First-principles data

According to DFT-r2SCAN, half-Heusler LiInSn (F-43m) has a volume of 25.4 Å³ per atom. Experiment gives it a volume of 24.80 Å³/atom (diffraction).

According to DFT-r2SCAN, the Sc5Rh2(312) surface (C2/c) has a work function of 3.36 eV.